{"compound": "Magnéli phase V9O17", "method": "r2SCAN", "remark": "doubtful: the cells may differ in a second way, such as a distortion that only some of them made, so their differences needn't come from the stated change", "mean distance to the nearest neighbour [Å]": 1.844, "shortest distance from O to its first shell of neighbours [Å]": 1.727, "longest distance from O to its first shell of neighbours [Å]": 2.146}
{"compound": "Ru2As3P", "space_group": "#6", "method": "HSE06", "lattice constant a [Å]": 5.325, "lattice constant b [Å]": 2.938, "lattice constant c [Å]": 6.101, "density [g/cm³]": 7.968, "mean distance to the nearest neighbour [Å]": 2.382, "β of the conventional cell [°]": 90.86}
{"compound": "FeCu3C6N6", "space_group": "P-31m", "system": "on the lattice of FeAg3C6N6", "method": "mBEEF", "density of states within about 0.4 eV of the Fermi level [states/eV per atom]": 0.354, "spin polarisation near the Fermi level [%]": -78.92, "largest spin moment on one atom [μB]": 0.367}
{"compound": "AlGaP2Te4Se4", "space_group": "P1", "method": "MACE-MPA-0 (machine-learned potential)", "volume [Å³/atom]": 31.4}
{"compound": "Ag7Ni2", "space_group": "#139", "method": "r2SCAN", "density [g/cm³]": 10.25, "mean distance to the nearest neighbour [Å]": 2.718, "lattice constant a [Å]": 2.858, "lattice constant c [Å]": 34.62, "mean distance from the Ni site to its 12 nearest neighbours [Å]": 2.718}
{"compound": "Na2AgAuS2", "space_group": "#187", "method": "PBEsol", "remark": "without LO-TO splitting", "top optical phonon [cm-1]": 228}
{"compound": "C6H8In2O4", "space_group": "#2", "method": "HSE06+D3(BJ)", "mean electron mass [m_e]": 0.72}
{"compound": "AlHf2NbO8", "space_group": "#119", "system": "-1.6% (001) biaxial strain", "method": "r2SCAN", "calculated smallest direct gap [eV]": 2.837}
{"compound": "HfRhP", "space_group": "#62", "method": "optB86b-vdW", "density of states within about 0.4 eV of the Fermi level [states/eV per atom]": 0.226}
{"compound": "TlPbI3", "space_group": "#63", "system": "+3.6% (001) biaxial strain", "method": "PBEsol", "volume [Å³/atom]": 41.3, "measured": "unstrained TlPbI3 (Cmcm): volume = 40.81 Å³/atom (diffraction)"}
{"compound": "La2TiNiO6", "space_group": "#148", "method": "r2SCAN", "density [g/cm³]": 6.626, "mean distance to the nearest neighbour [Å]": 2.052, "lattice constant a [Å]": 5.587, "lattice constant c [Å]": 13.36, "mean distance from the Ti site to its 6 nearest neighbours [Å]": 1.954}
{"compound": "Pt2Si3", "space_group": "P63/mmc", "system": "at 8 GPa", "method": "PBEsol", "volume [Å³/atom]": 15.2}
{"compound": "LiSb3O4Br2", "space_group": "#38", "system": "+1% (100) biaxial strain", "method": "HSE06", "mean electron mass [m_e]": 0.52}
{"compound": "Co4Pt5Cu", "space_group": "#123", "method": "LDA", "volume [Å³/atom]": 12.7}
{"compound": "Fe6MnGe", "space_group": "#123", "method": "r2SCAN", "density of states within about 0.2 eV of the Fermi level [states/eV per atom]": 0.743, "spin polarisation near the Fermi level [%]": -13.75, "largest spin moment on one atom [μB]": 2.775}
{"compound": "In2AsPS6", "space_group": "Pmmm", "method": "r2SCAN", "hole mass (harmonic mean over directions) [m_e]": 0.931, "energy relative to the Imm2 order [meV/atom]": 0.319}